Task: estimate the SevenNet-l3i5+D3(BJ) (machine-learned potential) result for Li3N in P6/mmm (+0.5% biaxial strain in the (0001) plane).
Answer: volume 10.7 Å³/atom
Experiment gives unstrained Li3N (P6/mmm) a volume of 11.36 Å³/atom (diffraction).

Q: What does PET-MAD-S 1.6 (machine-learned potential) give for HfN in F-43m (-2.4% biaxial strain in the (001) plane)?
A: The volume is 14.4 Å³/atom.
Experimentally, unstrained HfN (Fm-3m) has a volume of 11.53 Å³/atom (diffraction).

Q: What does GFN1-xTB (tight binding) give for Ga5P2As2Sb in R3m (-1.5% biaxial strain in the (0001) plane)?
A: The volume is 23.8 Å³/atom.

Task: estimate the PET-OMat-S (machine-learned potential) result for Hf2TiVO8 in Pm (+1.5% (010) biaxial strain).
Answer: volume 19.1 Å³/atom

Q: What does revPBE give for Au3Ag3Sn2 in Pmm2 (at 10 GPa)?
A: The volume is 18.8 Å³/atom.

Q: What does GGA-PBE give for W3MoSe7Te in Cm (under +1.12% shear between [001] and [010])?
A: The hole mass (harmonic mean over directions) is 0.956 m_e.

Q: What does PET-OMat-S (machine-learned potential) give for KTaO2S in P4mm?
A: The lowest optical phonon at the zone centre (negative if imaginary) is 113.3 cm⁻¹.

Q: What does rev-vdW-DF2 give for PbCdS2 in Cm?
A: The volume is 23.9 Å³/atom.

Q: What does PBE+D2 give for titania in P3221 ((0001) biaxial strain, ε_∥ = +1.6%, ε_⊥ = 0)?
A: The calculated band gap is 3.30 eV.
Measurements on unstrained TiO2 (phase not stated) find a band gap of 3.0 eV (298 K).

Q: What does GFN1-xTB (tight binding) give for Co3PdSi4 in R3 (at 8 GPa)?
A: The volume is 11.8 Å³/atom.

Q: What does LDA give for La2MnCoPb2 in P-4m2?
A: The density of states at the Fermi level is 1.186 states/eV per atom, the spin polarisation near the Fermi level is -3.84 % and the largest spin moment on one atom is 3.079 μB.

Task: estimate the WC result for CsCl-type YCu.
Answer: density of states within about 0.2 eV of the Fermi level 0.593 states/eV per atom and mean Fermi velocity 5.735 10⁵ m/s

Q: What does PBE+D3(BJ) give for Mo2SSe3 in P-6m2 (-1.5% biaxial strain in the (0001) plane)?
A: The calculated band gap is 0.43 eV.

Q: What does LDA give for In2NP in P-3m1?
A: The volume is 16.2 Å³/atom.

Q: What does SevenNet-0 (machine-learned potential) give for SrCaFe2Bi4 in P4mm (remark: not the ground state)?
A: The lowest optical phonon at the zone centre (negative if imaginary) is -59.60 cm⁻¹.

Task: estimate the GGA-PBEsol result for TaNb5N6 in C2/m (-2% (001) biaxial strain).
Answer: longest distance from N to its first shell of neighbours 2.306 Å and strain normal to the (001) plane 1.466 %

Task: estimate the GGA-PBE result for SnHf3C2Ge2 in P3m1.
Answer: volume 20.3 Å³/atom

Q: What does GGA-PBEsol give for SnSiS2Se2 in C2 (+1.5% (001) biaxial strain)?
A: The energy relative to the unstrained cell is 1.321 meV/atom and the mean in-plane stress, positive in tension is 0.530 GPa.

Task: estimate the SevenNet-0 (machine-learned potential) result for MgHf2Nb in Pmm2.
Answer: bulk modulus 91 GPa

Task: estimate the MACE-MPA-0 (machine-learned potential) result for Ta3Nb3Al4 in Amm2.
Answer: shear modulus (Hill average) 97.32 GPa, Young's modulus (Hill average) 251.8 GPa, Poisson's ratio (Hill average) 0.294, longitudinal speed of sound in a polycrystal 6.077 km/s, transverse speed of sound in a polycrystal 3.283 km/s and elastic Debye temperature 423.5 K

Task: estimate the PET-MAD-S 1.6 (machine-learned potential) result for half-Heusler MgAuSn.
Answer: lowest optical phonon at the zone centre (negative if imaginary) 131.9 cm⁻¹

Q: What does r²SCAN give for BaSrHfTiO6 in Pmm2?
A: The formation energy is -3.53 eV/atom.

Q: What does GGA-PBE give for LiHgB2C2 in P-3m1?
A: The density is 6.414 g/cm³, the mean distance to the nearest neighbour is 1.917 Å, the lattice constant a is 2.767 Å, the lattice constant c is 9.887 Å and the mean distance from the Hg site to its 18 nearest neighbours is 3.309 Å.

Task: estimate the r²SCAN result for AsNbSe2Te2 in P-6m2.
Answer: density of states within about 0.2 eV of the Fermi level 0.665 states/eV per atom